Computed values

Crystal, Symmetry, Method, Result, experimental value
tetragonal ScZn₂In, "P4/mmm, No. 123", r²SCAN, calculated E_g 0.0 eV, -
A15 Nb₃Ir, -, GGA-PBEsol, volume 17 Å^3/atom, volume 16.89 Å³/atom (diffraction)